Calculated properties

compound  space group  system  method  remark  result  experiment
hafnium tungsten boride HfW3B4  Pmm2, No. 25  -  PET-OMAD-S (machine-learned potential)  without LO-TO splitting  highest Γ-point phonon frequency 653 cm⁻¹  -
CuSeO3  P2_1/m, No. 11  -  r²SCAN  -  calculated VBM–CBM gap 0.00 eV  CuSeO3 (phase not stated): band gap = 3.9 eV
Mg4Al3GaAs4O4  P1, No. 1  -  optPBE-vdW  -  direction-averaged hole mass mh (harmonic mean) 1.245 mₑ; ΔH_mix relative to MgGaAsO (Pca21) and MgAlAsO (Pca21) 0.449 meV atom⁻¹  -
Li2CdSnBr6  R3  -  PET-MAD-S 1.6 (machine-learned potential)  -  K0 24 GPa  -
Y4Zr2CN5  C2/m, No. 12  -  PET-OMat-S (machine-learned potential)  -  E_form -1.56 eV/atom  -
ordered LaP0.5Sb0.5  P4/mmm, No. 123  -  r²SCAN  -  min. optical phonon freq. at Γ (imag. as negative) 64.93 cm⁻¹  -
ordered Ga0.6In0.4Bi  I-4m2, No. 119  +1.6% biaxial strain in the (100) plane  r²SCAN  -  mean density of states in a window of roughly ±0.2 eV centred on EF 0.088 states/eV per atom; total energy per atom referenced to zero strain 3.862 meV atom⁻¹; half-trace of the in-plane stress tensor (compression negative) 1.111 GPa  -
scandium indium yttrium nitride Sc2InYN4  P2/m, No. 10  -  PET-OMat-S (machine-learned potential)  -  min. optical phonon freq. at Γ (imag. as negative) 111.0 cm⁻¹  -
MgLa2SiO6  I4/m, No. 87  +1.2% biaxial strain in the (001) plane  r2SCAN+D3(BJ)-ATM  -  ε∞ (isotropic average) 4.367; long-wavelength index of refraction (isotropic average) 2.090; birefringence (ne − no) 0.024  -
barium gallium niobium oxide Ba2GaNbO6  Fm-3m, No. 225  -  LDA  doubtful  direction-averaged hole mass mh (harmonic mean) 1.246 mₑ  -
In5GaAs2Sb4  C2, No. 5  +3% biaxial strain in the (001) plane  PBEsol  -  volume 32.4 Å3/atom  -
cadmium aluminum tin oxide CdAl2SnO6  P-3m1, No. 164  -  r2SCAN+D3(BJ)  -  min. optical phonon freq. at Γ (imag. as negative) 56.64 cm⁻¹  -
Al4P2AsSb  I-4  -  GFN1-xTB (tight binding)  -  Voigt–Reuss–Hill shear modulus 31.30 GPa; Hill Young's modulus EH 81.91 GPa; elastic stiffness constant C11 97.98 GPa; elastic stiffness constant C12 57.16 GPa; elastic stiffness constant C13 58.49 GPa; elastic stiffness constant C33 96.52 GPa  -
Sr3MgAg2 intermetallic  P4/mmm, No. 123  -  HISS  -  volume 33.4 Å3/atom  -
D022 VPd3  I4/mmm, No. 139  +2% biaxial strain in the (001) plane, other dimensions held  PBEsol  -  mean density of states in a window of roughly ±0.2 eV centred on EF 0.853 states/eV per atom; mean Fermi speed 2.821 10⁵ m/s; degree of spin polarisation around EF 30.73 %; largest atomic spin magnetic moment 0.525 Bohr magnetons; total energy per atom referenced to zero strain 15.80 meV atom⁻¹; half-trace of the in-plane stress tensor (compression negative) 8.537 GPa  -
Li2YSbSe4  P2/m  -  PBEsol  doubtful  conduction-band effective mass 0.33 mₑ  -
YAl2 intermetallic  P6/mmm, No. 191  -2% biaxial strain in the (0001) plane  LDA  -  mean density of states in a window of roughly ±0.2 eV centred on EF 0.402 states/eV per atom; mean Fermi speed 5.915 10⁵ m/s; half-trace of the in-plane stress tensor (compression negative) -3.639 GPa  -
lanthanum platinum bismuth antimonide La4Pt4Bi3Sb  Imm2, No. 44  -  r²SCAN  -  volume 26.5 Å3/atom  -
two-layer pseudowollastonite (CaSiO3)  -  +2.4% uniaxial strain along [001]  PBEsol  without LO-TO splitting  highest Γ-point phonon frequency 1132 cm⁻¹  -
hafnium titanium niobium germanide HfTiNbGe  P4mm, No. 99  -  MACE-MPA-0 (machine-learned potential)  -  E_form -0.38 eV/atom  -
MgCd4Se2Te3  R3m, No. 160  -  PBEsol  -  volume 31.5 Å3/atom  -
Rh5Co  P4/mmm  -  LDA  -  mean density of states in a window of roughly ±0.4 eV centred on EF 1.424 states/eV per atom; largest atomic spin magnetic moment 1.271 Bohr magnetons  -
RbH2SI  Pmma, No. 51  -  DSH  -  calculated direct band gap 6.745 eV  -
ordered Mg0.2Zn0.8O  R-3m, No. 166  -  PBEsol  -  elastic stiffness constant C33 307.4 GPa; elastic stiffness constant C44 64.85 GPa; ν_VRH 0.318; longitudinal acoustic velocity (polycrystalline average) 6.671 km/s; vt (polycrystal) 3.450 km/s; elastic-constant Debye temperature TD 540.5 K  -
Pb2Cd2S3Te  Pm, No. 6  -  LDA  -  conduction-band effective mass 0.24 mₑ  -
cadmium zinc sulfide CdZn6S7  R3m, No. 160  -  SevenNet-0 (machine-learned potential)  -  volume 21.0 Å3/atom  -
Ca3MgCdAl intermetallic  I4/mmm, No. 139  -  mBEEF  -  E_form -0.21 eV/atom  -
CsCl-type CoSi  Pm-3m  -  HSE06  without LO-TO splitting  highest Γ-point phonon frequency 277 cm⁻¹  CoSi (P213): highest zone-centre phonon = 420 cm⁻¹ (single crystal, infrared reflectivity)
cesium thallium chloride Cs3TlCl4  I4/mmm, No. 139  -  PET-OMat-S+D3(BJ) (machine-learned potential)  -  volume 40.0 Å3/atom  -
TiW2Co intermetallic  Imm2, No. 44  -  HSEsol  -  mean density of states in a window of roughly ±0.2 eV centred on EF 0.450 states/eV per atom; degree of spin polarisation around EF 8.10 %; largest atomic spin magnetic moment 1.909 Bohr magnetons  -
sodium gold hydride Na2AuH5  I4mm, No. 107  -  r²SCAN  -  volume 12.3 Å3/atom  -
GeBr2  P-3m1, No. 164  -  r2SCAN+rVV10  -  maximum zone-centre phonon frequency ω_max of the modelled cell 196.8 cm⁻¹  -